Calculated properties

We ran rev-vdW-DF2 on C6H12N2PdS4 in P-1 (under 3 GPa) and found that its hole mass (harmonic mean over directions) is 2.217 m_e.
We ran r2SCAN on ilmenite AgSbO3 in R-3 (remark: doubtful) and found that its calculated band gap is 0.6 eV. Experiment gives it a band gap of 2.5 eV (ilmenite, ceramic, 300 K, spectroscopic ellipsometry).
We ran rev-vdW-DF2 on W2Mo2S2Te5Se in Cm (+1.5% (001) biaxial strain) and found that its calculated band gap is 0.6 eV.
When La2Au6Al in P-3m1 (+0.8% [0001] uniaxial strain) is calculated with r2SCAN, the lattice constant a is 6.338 Å, the lattice constant c is 5.613 Å, the density is 12.64 g/cm³, the mean distance to the nearest neighbour is 2.739 Å, the shortest distance from Au to its first shell of neighbours is 2.613 Å and the longest distance from Au to its first shell of neighbours is 3.391 Å.
When Ag3NbSe2Te2 in Fmm2 is calculated with HSE06 (remark: doubtful), the hole mass (harmonic mean over directions) is 0.518 m_e.
We ran r2SCAN on YSc4GaN6 in P3m1 and found that its bulk modulus is 205 GPa.
When NbS in P-6m2 is calculated with HSE06 (remark: doubtful: it includes the strain energy of another functional's geometry), the energy of formation is -1.0 eV per atom.
We ran PET-OMat-S (machine-learned potential) on LuMgF5 in C2/c and found that its volume is 14 Å³ per atom.
We ran PBEsol on Ca2AuCu4As3 in P-4m2 and found that its density of states within about 0.2 eV of the Fermi level is 0.318 states/eV per atom.
When EuMg5 in P6/mmm is calculated with PBEsol, the density is 2.880 g/cm³, the mean distance to the nearest neighbour is 3.107 Å, the lattice constant a is 6.044 Å, the lattice constant c is 4.984 Å and the mean distance from the Eu site to its 18 nearest neighbours is 3.774 Å. Measurements on EuMg5 (P63/mmc) find a density of 2.7 g/cm³ (X-ray density, X-ray diffraction).
We ran HSE06 on 2H-WTe2 in P63/mmc (+0.75% uniaxial strain along [11-20]) and found that its median energy of the optical transitions is 4.089 eV.
We ran PET-OMat-S (machine-learned potential) on Ta3CoAu2Zn6 in Cmmm (remark: not the ground state; without LO-TO splitting) and found that its top optical phonon is 197 cm⁻¹.
When LaAuTe2 in Pnnm is calculated with HSE06, the energy of formation is -1.2 eV per atom.
When ordered Sn0.125Ge0.25Si0.625 in Pmm2 is calculated with r2SCAN, the lattice constant a is 3.976 Å, the lattice constant b is 3.980 Å, the lattice constant c is 11.30 Å, the density is 3.755 g/cm³ and the mean distance to the nearest neighbour is 2.418 Å.
When Al4N2AsSb in P-4m2 is calculated with r2SCAN, the density is 4.174 g/cm³, the mean distance to the nearest neighbour is 2.095 Å, the lattice constant a is 3.515 Å, the lattice constant c is 10.71 Å and the mean distance from the Al site to its 2 nearest neighbours is 1.960 Å.
When CsRbBr2Cl4 in R-3m is calculated with HSE06, the lattice constant a is 6.295 Å, the lattice constant c is 23.63 Å, the density is 3.194 g/cm³ and the mean distance to the nearest neighbour is 2.665 Å.
We ran PBEsol on Nb3B4 in Immm and found that its volume is 10 Å³ per atom. As measured, Nb3B4 (Immm) has a volume of 10.97 Å³/atom (diffraction).
When Hf5MoCo4 in P4/mmm is calculated with PBEsol+SOC, the density of states within about 0.2 eV of the Fermi level is 0.909 states/eV per atom, the largest spin moment on one atom is 0.820 μB and the largest orbital moment on one atom, in size is 0.058 μB.
We ran PBEsol on Ga3AlBN5 in R3m and found that its mean electron mass is 0.25 electron masses.
When FeBr2 in C2/m is calculated with optB86b-vdW (remark: not the ground state), the net moment is 0.0 μB per atom. In experiments on FeBr2 (P-3m1), the saturation moment per atom is 1.416 μB (in a saturating field, 4.2 K, magnetization above the metamagnetic transition at 3.15 T).
When Ir6NiRu in Cmmm (-1.2% (001) biaxial strain) is calculated with r2SCAN (remark: doubtful: the average over energy may be far from the value at the Fermi level itself, and can even change the other way), the density of states within about 0.2 eV of the Fermi level is 1.080 states/eV per atom.
We ran r²SCAN+SOC on Cu2MnGa in Fm-3m and found that its net moment is 1.0 μB per atom.
When SrPtCl6 in R-3m is calculated with rVV10, the energy of formation is -1.4 eV per atom.
When HfGe2SSe5 in Cm is calculated with rev-vdW-DF2, the calculated band gap is 0.0 eV.